Calculations on CsMnBr3 (Pm-3m) with HSE yield a ΔHf of -1.63 eV per atom. With HSE, we obtain for MoOsTa₂ (#225) (in the Ta₂MoFe lattice) a calculated Eg of 0.00 eV. With DFT-LDA, we obtain for KNaNb2O6 (Amm2) (remark: doubtful: it includes the strain energy of another functional's geometry) a ΔHf of -2.85 eV per atom. With r²SCAN, we obtain for PdPtSi (#129) a D_calc of 12.09 g/cm³, a nearest-neighbor distance averaged over all atoms of 2.346 Å, a lattice constant a of 3.819 Å, a length of lattice vector c of 6.206 Å and a minimum nearest-neighbour distance for Pt of 2.462 Å. Calculations on Ge₆PbSi₅ (#156) (pressure: 0.5 GPa) with GGA-PBEsol yield a DOS near EF (about ±0.4 eV) of 0.170 states/eV per atom. With r²SCAN, we obtain for Co₅Pd₂ (#12) a magnetization M of 1.43 μ_B/atom. Calculations on NiPdSi₄Ta₂ (#6) with SCAN+rVV10 yield a DOS near EF (about ±0.2 eV) of 0.342 states/eV per atom. Calculations on NiO₄V (#74) (+2.4% (001) biaxial strain) with r²SCAN yield a lattice constant a of 5.837 Å, a b-axis length of 6.267 Å, a length of lattice vector c of 6.629 Å, a D_calc of 4.757 g/cm³, a nearest-neighbor distance averaged over all atoms of 1.809 Å and a shortest Ni–neighbor distance in the first coordination shell of 1.914 Å. With GGA-PBEsol, we obtain for CrCs₂I₆Na (#164) a hole effective mass (harmonic mean over directions) of 0.983 m_e and a highest spin moment of any atom of 2.989 μ_B. Calculations on cubic strontium titanate (ε_biax = +2.4% in the (111) plane, all other strains zero) with evGW@r²SCAN yield a calculated Eg of 4.06 eV. In experiments on unstrained SrTiO3 (perovskite, Pm-3m), the band gap is 3.25 eV (ellipsometry). With MS2, we obtain for CuFSeSr (#129) (+1.5% (001) biaxial strain) an absorption edge at α = 10 μm⁻¹ of 2.739 eV, a spectral reflectance at 589 nm of 22.02 %, a real refractive index (589 nm) of 2.758, an imaginary refractive index (589 nm) of 0.159, a real refractive index (193 nm) of 2.298 and an imaginary refractive index (193 nm) of 1.955. With HISS, we obtain for HfO₆Pb₂Zr (#225) a calculated Eg of 4.05 eV. Calculations on barium tetragermanate (BaGe₄O₉) (#150) (-0.8% (112̄0) biaxial strain) with HSE yield a calculated Eg of 5.26 eV. With r²SCAN+rVV10, we obtain for AsBaO₆V (#149) a calculated Eg of 1.79 eV. Calculations on wurtzite cadmium telluride (strained +1.2% in shear between [112̄0] and [11̄00]) with mTASK yield an effective mass of electrons of 0.13 m_e. As measured, unstrained CdTe (F-43m) has an electron mass of 0.11 m_e (density-of-states). With GGA-PBEsol, we obtain for FeNi₅ (#65) (uniaxially strained by +1.5% along [001]) a magnetization M of 0.96 μ_B/atom.